{"formula": "tetragonal Cu3Fe", "sg": "P4/mmm", "case": "(110) slab, 3.6 Å slab", "xc": "EAM (force field)", "surface energy per unit area [J m⁻²]": 1.59}
{"formula": "rutile-type IrO2", "case": "(100) slab, 6.7 Å slab", "xc": "DFT-PBEsol", "average distance from each atom to its closest neighbor [Å]": 1.947, "separation of the film's two opposite outermost atomic planes [Å]": 6.487, "shortest interatomic contact [Å]": 1.944}
{"formula": "monoclinic NbBr4", "sg": "C2/m", "xc": "PBE+D3(BJ)", "calculated density [g cm⁻³]": 4.773, "average distance from each atom to its closest neighbor [Å]": 2.537, "unit cell dimension a [Å]": 12.36, "lattice constant b [Å]": 7.151, "c-axis lattice parameter [Å]": 8.699, "β angle of the conventional unit cell [deg]": 131.7, "measured": "b = 7.182 Å (298 K, powder X-ray diffraction, on the paper's own axes); NbBr4 (phase not stated): density = 4.72 g/cm³"}
{"formula": "orthorhombic NiFeB2", "sg": "Pmn2_1", "case": "(100) slab, 9.2 Å slab", "xc": "PET-MAD-S 1.6 (machine-learned potential)", "surface energy per unit area [J m⁻²]": 3.08}
{"formula": "WMo3N4", "sg": "P-6m2", "case": "neutral Mo-on-W antisite, 32-atom cell, from the pure elements", "xc": "DFT (r2SCAN)", "remark": "doubtful: it includes the strain energy of another functional's geometry", "defect formation energy [eV]": -0.22}
{"formula": "MgCl2", "sg": "Pmma", "case": "sheet, 2 layers", "xc": "TPSS", "harmonic mean of the directional hole effective masses [m0]": 1.098}
{"formula": "tetragonal ordered Sc0.75In0.25N", "sg": "P4/mmm", "case": "neutral N vacancy (next to 6 Sc), 32-atom host supercell", "xc": "vdW-DF", "theoretical widest gap in the density of states around EF [eV]": 0.527, "theoretical gap between the highest occupied and lowest unoccupied levels [eV]": 0.000}
{"formula": "monoclinic ordered Ge0.5Si0.5O2", "sg": "P2_1", "case": "(001) slab, 7.1 Å slab", "xc": "DFT-PBE", "EA [eV]": 5.34}
{"formula": "tetragonal Ta2Si", "sg": "I4/mcm", "case": "neutral N interstitial, Ta-rich case, periodic cell with 24 atoms", "xc": "DFT-PBE", "defect formation energy [eV]": -0.06}
{"formula": "tetragonal Cu2SrSb2", "sg": "P4/nmm", "case": "Au substituting for Cu (5-fold site), 25% Au doping", "xc": "DFT (LDA)", "average DOS within approximately ±0.4 eV of the Fermi level [states/eV per atom]": 0.273}
{"formula": "tetragonal ordered AlP0.8As0.2", "sg": "I-4", "case": "Ge substituting for As, 1 out of 4", "xc": "DFT-PBE", "unit cell dimension a [Å]": 8.785, "c-axis lattice parameter [Å]": 5.550, "⟨dNN⟩ (dopant site, 4-fold coordination) [Å]": 2.464, "change in cell volume per atom [%]": 0.279}
{"formula": "beta-PtI2", "sg": "P21/c", "case": "(010) surface, 12.8 Å film", "xc": "hybrid DFT (HSE06)", "ionization energy [eV]": 6.09}
{"formula": "NaCl-type RbH", "xc": "r2SCAN+rVV10", "remark": "doubtful: it includes the strain energy of another functional's geometry", "ΔHf [eV per atom]": -0.28, "measured": "formation enthalpy = -50 kJ/mol (298 K)"}
{"formula": "H-LaBO3", "sg": "P21/m", "case": "(010) surface, 7.7 Å film", "xc": "HSE06@PBE", "ionization energy [eV]": 7.44}
{"formula": "cubic ordered Hf0.75Ti0.25O2", "sg": "P-43m", "xc": "hybrid DFT (HSE06)", "theoretical widest gap in the density of states around EF [eV]": 5.118, "theoretical gap between the highest occupied and lowest unoccupied levels [eV]": 5.118}
{"formula": "trigonal ZnHgCd2Te4", "sg": "P3m1", "case": "neutral Hg antisite on the Zn site, 32 atoms per supercell, pure elements as reference", "xc": "DFT (LDA)", "remark": "doubtful: it includes the strain energy of another functional's geometry", "defect formation energy [eV]": 0.25}